DFT results

B1 chromium mononitride, Si_Cr center, 1 of 16 replaced by hybrid DFT (HSE06) (remark: not the ground state) → density of electronic states g(E) within roughly 0.4 eV on either side of the Fermi level 0.070 states/eV per atom, spin polarization near E_F -23.87 %, max. atomic spin moment m_s 2.664 Bohr magnetons
W5Nb2 [R-3m, #166], (10-11) surface plane, 7.6 Å thick by rev-vdW-DF2 (remark: doubtful: it includes the strain energy of another functional's geometry) → surface energy γ 3.71 J/m^2
InNi2Pu2 [P4/mbm, #127], Pu_In⁰ center, 30-atom cell, chemical potentials of the pure elements by DFT (PBEsol) (remark: not the ground state) → E_form 0.57 eV
CaRu4Sn6 [I-42m] by HISS → density of electronic states g(E) within roughly 0.4 eV on either side of the Fermi level 0.362 states/eV per atom
PtCo4Fe [P6/mmm, #191], (10-10) surface plane, 13.8 Å thick by BEEF-vdW → net magnetic moment μ 1.66 μB per atom
Ni2PdGe2 [Pm, #6] by PET-OMat-S (machine-learned potential) (remark: without LO-TO splitting) → top zone-centre optical mode 260 cm⁻¹
PdAuAg4 [C2/m], (100) surface, 12.8 Å film by hybrid DFT (HSE06) (remark: doubtful: it includes the strain energy of another functional's geometry) → surface energy γ 0.92 J/m^2
Pb2SnSe2Te [P3m1], neutral Se vacancy (next to 3 Pb and 3 Sn), 24-atom cell, from the pure elements by SevenNet-0 (machine-learned potential) → E_form 1.52 eV
GaCaLiN2 [P2_1/c, #14] by r2SCAN+D4 → average volume per atom 11.6 Å3/atom
ZnTl2F4 [I4/mmm, #139], (100) surface plane, 4.1 Å thick by r2SCAN+SOC → electron affinity (EA) 2.26 eV
Zr2TeSe [Pmc21] by vdW-DF-cx → density of electronic states g(E) within roughly 0.4 eV on either side of the Fermi level 0.431 states/eV per atom
W2Ti [I4/mmm, #139] by DFT (r2SCAN) → density of electronic states g(E) within roughly 0.4 eV on either side of the Fermi level 0.951 states/eV per atom
V2TaNbO8 [Immm] by DFT (r2SCAN) → a 6.041 Å, unit-cell edge length b 6.563 Å, c-axis lattice parameter 6.683 Å, density ρ 6.314 g/cm³, average nearest-neighbor distance 1.982 Å, smallest interatomic separation 1.975 Å
PdPt4Fe5 [P2/m, #10] by PET-OMat-S (machine-learned potential) → isotropic shear modulus μ (Hill approximation) 137.4 GPa, Young's modulus (Voigt–Reuss–Hill average) 339.7 GPa, ν_H 0.236, polycrystalline longitudinal elastic wave velocity v_l 5.161 km s⁻¹, transverse sound velocity v_t of the polycrystalline aggregate 3.035 km s⁻¹, Θ_D (elastic) 426.2 K
AgSc3Mg2 [P4/mmm, #123] by DFT (PBEsol) → bulk elastic modulus 60 GPa
Ga2Cu5Au [I4/mmm, #139], Ni_Cu center (next to 8 Cu and 4 Ga), 1 of 20 replaced by r2SCAN+SOC → density of electronic states g(E) within roughly 0.4 eV on either side of the Fermi level 0.303 states/eV per atom
Al2Ga2N3P [R3m, #160] by r2SCAN+SOC (remark: doubtful: it includes the strain energy of another functional's geometry) → formation enthalpy -0.79 eV per atom
Mo3NbS3Se5 [Cm, #8], V_Se⁰ center (site 5 of 5), 24 atoms per supercell by r2SCAN-L → density of electronic states g(E) within roughly 0.4 eV on either side of the Fermi level 0.421 states/eV per atom
Bi2Mn2Ba [P2_1/m, #11] by DFT (r2SCAN) (remark: not the ground state) → density of electronic states g(E) within roughly 0.4 eV on either side of the Fermi level 0.441 states/eV per atom, spin polarization near E_F 8.70 %, isotropic shear modulus μ (Hill approximation) 20.32 GPa, Young's modulus (Voigt–Reuss–Hill average) 51.65 GPa, max. atomic spin moment m_s 4.386 Bohr magnetons, ν_H 0.271; vs observed: Bi2Mn2Ba (ThCr2Si2-type, I4/mmm): ordered moment = 3.83 μB (single crystal, for Mn, 4 K, single-crystal neutron diffraction)
palladium diselenide [Pbca, #61] by WC → calculated energy gap between occupied and unoccupied states 0.000 eV
HfTa4Ir5 [P4/mmm] by DFT (PBEsol) → stiffness matrix element C33 466.8 GPa, stiffness matrix element C44 118.2 GPa, ν_H 0.340, polycrystalline longitudinal elastic wave velocity v_l 4.628 km s⁻¹, transverse sound velocity v_t of the polycrystalline aggregate 2.278 km s⁻¹, Θ_D (elastic) 303.2 K
Ga4Pd2PtBa [R-3m, #166], In_Ga center (13-fold site), 1 of 16 replaced by DFT (r2SCAN) → substitutional energy 0.17 eV
TeSe3O8 [Pm, #6] by RS-DDH → calculated band gap E_g 5.51 eV
MnY2S4 [I4_1/amd, #141] by DD-r2SCANH → calculated maximum gap around the Fermi energy 2.441 eV, calculated energy gap between occupied and unoccupied states 2.441 eV, max. atomic spin moment m_s 4.528 Bohr magnetons